Simulation summary

Within HISS, Sr2Mn2OTe2F2 (space group I4/mmm) is found to have a lowest optical phonon frequency at Γ (imaginary shown as negative) of 73.47 1/cm.
low quartz (silica) ((0001)-plane biaxial strain: +2%) was studied in DFT (PBEsol), where its atomic volume equals 13.3 Å^3/atom. As measured, unstrained SiO2 (P3221) has a volume of 12.58 Å³/atom (298 K, diffraction).
monoclinic Sr2Zn3CdGe2Si2 (space group C2) was studied in DFT (PBEsol), where its density of states N(E) averaged over approximately EF ± 0.4 eV equals 0.239 states/eV per atom and its maximum zone-centre vibrational frequency of the computational cell equals 340.7 1/cm.
trigonal NaSnAs (space group P3m1) was studied in vdW-DF, where its harmonic average of the effective mass of holes over crystal directions equals 0.348 m₀.
Within MACE-MPA-0 (machine-learned potential), hexagonal Ti3Cu4Ge2 (space group P-62m) is found to have a bulk modulus of 138 GPa.
Within DFT (PBEsol), orthorhombic ordered W0.5Mo0.5Pt (space group Pmmm) (at the lattice parameters of WMoRh2) (remark: doubtful) is found to have an average vF of 3.474 10⁵ m/s.
Within rVV10, monoclinic ordered Zr0.5Ti0.5Te2 (space group C2/m) (at 2 GPa) (remark: without LO-TO splitting) is found to have a top zone-centre optical mode of 241 1/cm.
trigonal HfPtS4 (space group P-3m1) was studied in SevenNet-0+D3(BJ) (machine-learned potential) (remark: without LO-TO splitting), where its top zone-centre optical mode equals 344 1/cm.
Within PET-OMAD-S (machine-learned potential), IrIn2 (space group Fm-3m) (remark: without LO-TO splitting) is found to have a top zone-centre optical mode of 147 1/cm.
Within HSE06 hybrid DFT, B2 CoHf (space group Pm-3m) is found to have a net magnetization of 0.49 μ_B/atom.
BaMgAuAg (space group R3m) was studied in HSEsol, where its theoretical electronic band gap equals 0.00 eV.
monoclinic Cu2SiS3 (space group Cc) (+3.6% uniaxial strain along [001], other dimensions held) was studied in PBE0, where its theoretical smallest direct gap equals 2.888 eV, its E(ε) − E(0) equals 9.596 meV atom⁻¹ and its longitudinal stress in uniaxial tension (+) or compression (−) equals 4.668 GPa. Experimentally, unstrained Cu2SiS3 (Cc) has a band gap of 2.56 eV (powder).
Within HSE06 hybrid DFT, rhombohedral Pt3O8 (space group R-3) is found to have a heat of formation of 0.09 eV per atom.
Within PBEsol+DMFT, rhombohedral silver metavanadate (AgVO3) (space group R-3c) (at the lattice parameters of AgTaO3) is found to have a maximum PM-phase persistent d-shell moment of 0.055 Bohr magnetons and a largest unscreened (instantaneous) d-shell local moment of 1.485 Bohr magnetons.
Na3Ag2AuF6 (space group C2/m) was studied in WC (remark: doubtful: it includes the strain energy of another functional's geometry), where its heat of formation equals -1.78 eV per atom.
Within DFT (PBEsol), hexagonal Zr4AgSnC2 (space group P-6m2) (remark: doubtful: the average over energy may be far from the value at the Fermi level itself, and can even change the other way) is found to have a density of states N(E) averaged over approximately EF ± 0.2 eV of 0.595 states/eV per atom.
Within r2SCAN meta-GGA, trigonal ScCu2GaO4 (space group P-3m1) (at 12 GPa) is found to have an atomic volume of 11.1 Å^3/atom.
Within r2SCAN+rVV10, monoclinic niobium diphosphide (NbP2) (space group C2/m) (+2.4% axial strain in the [010] direction) is found to have a theoretical electronic band gap of 0.00 eV.
Within r2SCAN meta-GGA, monoclinic Mo3Cu (space group P2/m) (at the lattice parameters of Mo3Ag) (remark: without LO-TO splitting) is found to have a top zone-centre optical mode of 201 1/cm.
rhombohedral Ba2LaRuO6 (space group R-3) ((0001)-plane biaxial strain: -1.5%) was studied in DFT (PBEsol) (remark: not the ground state), where its largest single-site spin moment (m_max) equals 1.659 Bohr magnetons, its E(ε) − E(0) equals 3.741 meV atom⁻¹ and its average of the two in-plane principal stresses (tension taken as positive) equals -2.474 GPa. Measurements on unstrained Ba2LaRuO6 (P-1) find an ordered moment of 1.96 μB (powder, for Ru, neutron diffraction).
AlB2-type CrB2 (space group P6/mmm) (+2.25% biaxial strain in the (11-20) plane) was studied in HSE06 hybrid DFT, where its atomic volume equals 8.3 Å^3/atom. Experiment gives unstrained CrB2 (P6/mmm) a volume of 7.82 Å³/atom (diffraction).
rhombohedral ordered In0.2Al0.8P (space group R3m) (at 4.5 GPa) was studied in PBEsol+D3, where its theoretical smallest direct gap equals 2.057 eV.
Within DFT (PBEsol), tetragonal BaBe2As2 (space group I4/mmm) is found to have a G_VRH of 41.47 GPa, a Hill-averaged Young's modulus of 102.3 GPa, a C11 of 142.6 GPa, a C12 of 17.45 GPa, a C13 of 38.42 GPa and a C33 of 104.3 GPa.
tetragonal YGaO2S (space group P4mm) (at the lattice parameters of YAlO2S) was studied in HSE06+BSE, where its refractive index at 589 nm including excitonic effects equals 2.269.
tetragonal BaTaRuAs2 (space group I-4m2) was studied in DFT (PBEsol) (remark: without LO-TO splitting), where its top zone-centre optical mode equals 258 1/cm.
Within SevenNet-l3i5 (machine-learned potential), HfMoGe (space group Pnma) (+1% uniaxial strain along [010]) is found to have a lowest optical phonon frequency at Γ (imaginary shown as negative) of 69.12 1/cm.
Within DFT (PBEsol), ScCu2Al (space group Fm-3m) is found to have a resistivity ρ at 300 K of 13.9 μΩ-cm.
Within PET-MAD-S 1.6 (machine-learned potential), aluminum arsenide (AlAs) is found to have an atomic volume of 22.9 Å^3/atom. In experiments on it, the volume is 22.67 Å³/atom (diffraction).
Within DFT-LDA, TiMn2Ga (space group Fm-3m) (+1.2% biaxial strain in the (001) plane) (remark: doubtful) is found to have a net magnetization of 0.74 μ_B/atom.
Within PET-MAD-S 1.6 (machine-learned potential), orthorhombic HfVTi2N4 (space group Pmm2) is found to have a lowest optical phonon frequency at Γ (imaginary shown as negative) of 188.2 1/cm.
cubic ScVF6 (space group Fm-3m) was studied in vdW-DF-cx (remark: doubtful: the cell and its end members may not have kept one structure), where its alloy formation enthalpy from the Pm-3m parent compounds VF3 and ScF3 equals 20.93 meV atom⁻¹.
tetragonal HfTa2N (space group P4/nmm) (at 4 GPa) was studied in DFT (PBEsol), where its atomic volume equals 14.6 Å^3/atom.